Within DFT (r2SCAN), titanium tantalum carbide (TiTaC<sub>2</sub>) (P-3m1) is found to have a ΔH<sub>f</sub> of -0.85 eV atom⁻¹.

The (11-2) surface plane of barium lead chromium sulfide (Ba<sub>17</sub>PbCr<sub>12</sub>S<sub>36</sub>) (C2) was studied in DFT (r2SCAN) (remark: may be polar), where its surface energy σ equals 0.70 J/m2.

Within DFT (r2SCAN), thorium nickel silicide (ThNi<sub>5</sub>Si<sub>3</sub>) (Cmcm) is found to have a magnetization M of 0.00 μB per atom.

Within DFT (r2SCAN), BaSn (Cmcm) is found to have a density of 5.32 g/cm^3, a crystal binding energy relative to isolated atoms of 3.49 eV atom⁻¹ and a DOS at E<sub>F</sub> of 0.253 per eV per atom.

Within DFT (r2SCAN), CrZr24W7N48 (Cm) is found to have a ΔH<sub>f</sub> of -1.41 eV atom⁻¹.

Within r2SCAN, against HSE06's band edges, magnesium in an interstitial position in rock-salt CaO is found to have a deepest defect transition level, from the nearer of the VBM and CBM of 0.20 eV.

Within DFT (r2SCAN), the (21-31) surface of LiHoGe (P-62m) is found to have a surface energy σ of 1.32 J/m2.

Within DFT (r2SCAN), SrMg4Ga2 (Cmmm) is found to have a calculated band-gap energy of 0.00 eV.

Within DFT (r2SCAN), the (01-12) surface plane of Mg<sub>3</sub>TeO<sub>6</sub> (R-3) is found to have a surface energy σ of 1.35 J/m2.

The (11-2) surface plane of Ti<sub>4</sub>CO<sub>5</sub> (C2/m) was studied in DFT (r2SCAN), where its surface energy σ equals 1.03 J/m2.

Within hybrid DFT (HSE06), Tb<sub>3</sub>CuGeSe<sub>7</sub> (P6<sub>3</sub>) (remark: 4f moments left out) is found to have a magnetization M of 0.00 μB per atom.

Sc<sub>3</sub>Rh<sub>4</sub>Zn intermetallic (R-3m) was studied in DFT (r2SCAN), where its shear modulus μ equals 65 GPa and its elastic modulus equals 172 GPa.

TaNbAl<sub>6</sub> intermetallic (P4/mmm) was studied in DFT (r2SCAN), where its average energy of a set of vacancies equals 1.88 eV.

Within DFT (r2SCAN), the (2-1-12) surface plane of Ba<sub>6</sub>Pt<sub>2</sub>Zn intermetallic (P-31m) is found to have a surface energy σ of 0.39 J/m2.

Within DFT (r2SCAN), the (011) surface plane of ZrAsSe (Immm) is found to have a vacuum work function of 5.10 eV.

Within BEEF-vdW, Ba<sub>6</sub>MgHf(BO<sub>3</sub>)<sub>6</sub> (R-3) is found to have a ΔH<sub>f</sub> of -2.88 eV atom⁻¹.

The (110) surface plane of CaZn<sub>2</sub>Al<sub>2</sub> intermetallic (I4/mmm) was studied in DFT (r2SCAN), where its surface energy σ equals 1.14 J/m2.

Within r2SCAN+rVV10, defect chalcopyrite HgGa2S4 (I-4) is found to have a ΔH<sub>f</sub> of -0.68 eV atom⁻¹.

Within DFT (r2SCAN), Li<sub>2</sub>Ti<sub>2</sub>Sb<sub>2</sub>O (I4/mmm) is found to have a magnetization M of 0.00 μB per atom.

Within HSE06 with spin-orbit coupling where it matters, at 300 K, Ag2HgGeTeS3 (Cm) is found to have a density of states effective mass of holes calculated with the HSE06 hybrid functional of 1.65 m₀.

defect chalcopyrite HgIn2Te4 (I-4) was studied in r2SCAN+rVV10, where its cell volume per atom equals 35.3 A^3/atom. Measurements on it find a volume of 33.81 Å³/atom (diffraction).

bismuth indium oxide (BiInO<sub>4</sub>) (P2/c) was studied in G₀W₀@r2SCAN, where its calculated difference between the direct and fundamental G0W0 band gaps without excitonic effects equals 0.00 eV.

Within hybrid DFT (HSE06), CaHg2ZnTe4 (I-4) is found to have a calculated band-gap energy of 1.37 eV.

Within the study of doping limits (r2SCAN+rVV10, against HSE06's band edges), Ge<sub>2</sub>TeSe (Pm) is found to have an n-type doping limit below the CBM of 0.45 eV and a p-type doping limit above the VBM of -0.75 eV.

strontium oxide (SrO<sub>3</sub>) (Aea2) was studied in DFT (r2SCAN), where its compression modulus equals 65 GPa.

tantalum aluminum carbide (Ta<sub>7</sub>Al<sub>14</sub>C<sub>18</sub>) (P1) (no spin) was studied in DFT (r2SCAN), where its ΔH<sub>f</sub> equals -0.29 eV atom⁻¹.

Within DFT (r2SCAN), the (001) surface of Co14Al (P42/mnm) is found to have a surface energy σ of 2.17 J/m2.

Within DFT (r2SCAN), La<sub>2</sub>MgO<sub>2</sub>Se<sub>2</sub> (P-4m2) is found to have a hydrogenic donor binding energy of 101.0 meV, an effective Bohr radius of a hydrogenic donor of 4.6 Å and a static dielectric constant for point-charge screening of 15.8.

Within DFT (r2SCAN), the (110) surface plane of Hf<sub>2</sub>Ni<sub>2</sub>Pd intermetallic (I4/mmm) (remark: on (110), with the saddle 0.87 eV below the gas) is found to have a r²SCAN barrier height E<sub>b</sub> for dissociative chemisorption of gaseous H<sub>2</sub>O of 0.00 eV.

Ca<sub>2</sub>Ga<sub>2</sub>GeO<sub>7</sub> (P2<sub>1</sub>) was studied in a hybrid's calculation of manganese's light (HSE06 ΔSCF on r2SCAN+U's structure, scaled to measurement), where its emission energy E<sub>em</sub> of Mn²⁺ equals 1.848 eV.

Within DFT (r2SCAN), LiSbTeO<sub>6</sub> (P-31c) is found to have a self-trapped electron level depth of 1.66 eV and an energy gain on self-trapping of an excess electron of 0.14 eV.

Within RPBE, the (111) surface plane of tau-Co<sub>21</sub>Al<sub>2</sub>B<sub>6</sub> is found to have a RPBE adsorption energy of O of -0.36 eV.